{"formula": "wurtzite GaN", "sg": "P63mc", "case": "-3% uniaxial strain along [0001], other dimensions held", "xc": "PBEsol", "energy relative to the unstrained cell [meV/atom]": 12.76, "uniaxial stress, positive in tension [GPa]": -11.98}
{"formula": "β-CsCl", "xc": "PBEsol", "volume [Å³/atom]": 41.0, "lab value": "volume 43.24 Å³/atom (diffraction)"}